crystal & space group & case & method & remark & result & measured \\
\hline
Sn2GeSeTe2 & P3m1 & - & PBE & - & volume 30 Å³/atom & - \\
orthorhombic Hf2 O8 Ti1 Zr1 & #25 & external pressure of 1.5 GPa & SCAN & - & hole mass (harmonic mean over directions) 1.612 m_e & - \\
tetragonal K1 Nb2 O6 Sc1 & #121 & - & PBEsol & - & density of states within about 0.2 eV of the Fermi level 0.601 states/eV per atom & - \\
trigonal Te & P3121 & - & PET-OMat-S (machine-learned potential) & - & bulk modulus 24 GPa & bulk modulus 22 GPa (trigonal) \\
rhombohedral Al2 In1 N5 Sc2 & #166 & - & MACE-MPA-0 (machine-learned potential) & - & elastic constant C44 103.6 GPa; Poisson's ratio (Hill average) 0.276; longitudinal speed of sound in a polycrystal 8.360 km/s; transverse speed of sound in a polycrystal 4.649 km/s; elastic Debye temperature 700.7 K & - \\
CsCoAsO4 & Pna21 & - & PBE+U & - & largest spin moment on one atom 2.690 μB & - \\
tetragonal In1 La2 Ni2 & #127 & under +4.5% shear between [110] and [001] & MACE-MPA-0 (machine-learned potential) & - & energy relative to the unstrained cell 5.007 meV/atom; shear stress 1.567 GPa & - \\
monoclinic O8 Ti3 W1 & #10 & - & PBEsol & - & lowest optical phonon at the zone centre (negative if imaginary) 105.4 cm⁻¹ & - \\
tetragonal Cr1 N2 Ta2 W1 & #99 & - & PBE & - & density of states within about 0.2 eV of the Fermi level 0.283 states/eV per atom & - \\
trigonal Al2 La1 Lu1 O6 & #164 & +2.25% biaxial strain parallel to (11$\bar{2}$0), zero out-of-plane strain & mBJ & - & theoretical band gap 4.3 eV & - \\
alpha-SrSi$_{2}$ & - & (111) biaxial strain, ε = -3% & r2SCAN & - & lowest optical phonon at the zone centre (negative if imaginary) 66.90 cm⁻¹ & - \\
monoclinic Cr5 O15 Sr6 & #5 & - & r2SCAN & - & largest spin moment on one atom 2.530 μB & - \\
hexagonal Hg1 S1 & #186 & (0001) biaxial strain, ε = +2.25% & PBEsol & - & energy relative to the unstrained cell 7.564 meV/atom; mean in-plane stress, positive in tension 2.145 GPa & - \\
Pd1 Pt1 S4 & - & two-dimensional (2D) nanosheet, -3% in-plane biaxial strain & PBE & - & ionization potential 6.2 eV & - \\
Al1 N1 & - & under uniaxial strain of -1.5% in the [11$\bar{2}$0] direction & MACE-MPA-0+D3(BJ) (machine-learned potential) & - & volume 10 Å³/atom & unstrained Al1 N1 (P63mc): volume 10.43 Å³/atom (diffraction) \\
α-quartz BeF2 & P3121 & -0.75% biaxial strain in the (0001) plane & GW (G0W0 from PBE) & - & theoretical smallest direct gap 13.18 eV & - \\
HfTi2Si3 & Cmmm & - & PET-OMAD-S (machine-learned potential) & - & formation energy -0.6 eV/atom & - \\
Cd5S4Se & R3m & - & PBEsol & doubtful: the differences between the cells may be largely numerical noise or rounding & electron effective mass 0.09 m_e & - \\
MoSeTe & - & sheet & r2SCAN & doubtful & electron affinity 3.6 eV & - \\
monoclinic Al1 La2 O6 Sc1 & #12 & (100) biaxial strain, ε = -1.5% & PBEsol & - & theoretical band gap 4.1 eV & - \\
Ga1 I3 & - & two-dimensional (2D) nanosheet & LDA & - & electron affinity 4.8 eV & - \\
tetragonal Al2 Cu1 Ru1 & #123 & - & PBEsol & - & formation energy -0.5 eV/atom & - \\
trigonal Al2 Ga3 In1 P6 & #156 & - & r2SCAN & - & density 3.683 g/cm³; mean distance to the nearest neighbour 2.379 Å; lattice constant a 3.897 Å; lattice constant c 19.32 Å; mean distance from the P site to its 4 nearest neighbours 2.398 Å & - \\
PbCuPF & P4/mmm & - & PET-MAD-S 1.6 (machine-learned potential) & - & volume 19 Å³/atom & - \\